First-principles data

| Crystal | Space group | Case | experiment | Method | Result |
|---|---|---|---|---|---|
| ZnCoBr4 | - | sheet | - | hybrid DFT (HSE06) | valence band maximum below the vacuum level 7.51 eV |
| CuAu-I ordered InGaAs2 | P-4m2 | Ge substituting for As, 25% Ge | - | DFT (PBE) | average distance from the impurity site to the 4 nearest atoms 2.587 angstrom; change in average atomic volume 0.183 % |
| PtSn4(001) surface | Ccce | 6.4 Å film | PtSn4 (orthorhombic PtSn4, Ccce): work function 4.7 eV (film, (010) face, photoemission secondary electron cut-off) | DFT (PBEsol) | workfunction 4.19 eV |
| WMoTe4 | P-6m2 | substitutional Ta impurity at the W site, under -1.6% of biaxial strain in the (0001) plane, 1 in 4 | - | rev-vdW-DF2 | cell length a 3.478 angstrom; cell length c 14.27 angstrom; average distance from the impurity site to the 6 nearest atoms 2.784 angstrom; change in average atomic volume 0.442 % |